Simulation summary

Q: What does r²SCAN+rVV10 give for LiAuAs2Te4 [C2/m]?
A: The volume is 26.3 Å³ per atom.

Task: estimate the r²SCAN+rVV10 result for marcasite-type FeSe2.
Answer: volume 16.3 Å³ per atom
When it is measured, the volume is 16.61 Å³/atom (diffraction).

Q: What does PBEsol give for Sc3BeC4 [Immm]?
A: The volume is 10.7 Å³ per atom.

Q: What does r²SCAN+rVV10 give for Ti3PdO [Pm-3m]?
A: The volume is 13.5 Å³ per atom.

Q: What does r²SCAN+D4 give for 1T-TiTe2 [P-3m1]?
A: The volume is 27.7 Å³ per atom.
In experiments on TiTe2 (P-3m1), the volume is 26.76 Å³/atom (diffraction).

Q: What does r2SCAN give for ZrLi2K2Se4 [C222, orthorhombic]?
A: The volume is 27.5 Å³ per atom.

Task: estimate the r2SCAN result for MAX-phase GaV2N.
Answer: volume 11.7 Å³ per atom

Q: What does r2SCAN give for IrAlO4 [Cmmm, orthorhombic]?
A: The volume is 9.8 Å³ per atom.

Task: estimate the r2SCAN result for Mo4WAs2Se8 [Imm2, orthorhombic].
Answer: volume 23.9 Å³ per atom

Task: estimate the r²SCAN+rVV10 result for Ba3SbF4 [Pbam, orthorhombic].
Answer: volume 24.5 Å³ per atom

Task: estimate the r2SCAN result for ThRhP [P63/mmc].
Answer: volume 19.7 Å³ per atom

Q: What does r2SCAN give for Al12W [Im-3, cubic]?
A: The volume is 16.5 Å³ per atom.

Q: What does r²SCAN+rVV10 give for BiPbPt [Fmmm, orthorhombic]?
A: The volume is 23.9 Å³ per atom.

Q: What does r2SCAN give for BaGaO4B [P3, trigonal]?
A: The volume is 14.2 Å³ per atom.

Q: What does r²SCAN+rVV10 give for Te3O5F2 [P2_1, monoclinic]?
A: The volume is 14.5 Å³ per atom.

Task: estimate the r2SCAN result for Ag7Mg [P-6m2, hexagonal].
Answer: volume 17.4 Å³ per atom

Q: What does r²SCAN+U give for RbNi2CoO6 [P-31m]?
A: The volume is 13.5 Å³ per atom.

Task: estimate the r²SCAN+rVV10 result for PtP2H2 [Pbca, orthorhombic].
Answer: volume 13.3 Å³ per atom

Q: What does r2SCAN give for AgLaSi2 [Cmcm, orthorhombic]?
A: The volume is 20.5 Å³ per atom.

Task: estimate the r²SCAN+rVV10 result for HgCsCl3 [P4/mmm, tetragonal].
Answer: volume 29.6 Å³ per atom
Experiment gives HgCsCl3 (P21/c) a volume of 31.11 Å³/atom (diffraction).

Q: What does HSE06 give for Hf2PbBaO6 [Imm2, orthorhombic]?
A: The volume is 14.5 Å³ per atom.

Q: What does r2SCAN give for InNaRb2F6 [Fm-3m, cubic]?
A: The volume is 16.2 Å³ per atom.

Q: What does r²SCAN+rVV10 give for ZrPtSe4 [R-3m, rhombohedral]?
A: The volume is 24.3 Å³ per atom.

Task: estimate the r2SCAN result for Al5CuMg3 [P-3m1, trigonal].
Answer: volume 17.4 Å³ per atom

Q: What does r2SCAN give for AlBe2AgS4 [R3m, rhombohedral]?
A: The volume is 16.5 Å³ per atom.

Task: estimate the r²SCAN+rVV10 result for Cu3Te2Se [Pmmn, orthorhombic].
Answer: volume 21.3 Å³ per atom

Task: estimate the r2SCAN result for Pb9In4Hg4 [I4/m, tetragonal].
Answer: volume 28.6 Å³ per atom

Q: What does r2SCAN give for YLiTe2 [P-3m1, trigonal]?
A: The volume is 28.9 Å³ per atom.

Task: estimate the r2SCAN result for TiN.
Answer: volume 9.5 Å³ per atom
Experimentally, TiN (Fm-3m) has a volume of 9.49 Å³/atom (diffraction).

Task: estimate the r2SCAN result for KTaW2O9 [Cm].
Answer: volume 14.4 Å³ per atom

Task: estimate the r²SCAN+rVV10 result for Pd3Pb2S2 [R-3m].
Answer: volume 20.4 Å³ per atom

Q: What does HSE06 give for BiB2O4F [P3_2, trigonal]?
A: The volume is 10.6 Å³ per atom.
Experimentally, it has a volume of 10.52 Å³/atom (diffraction).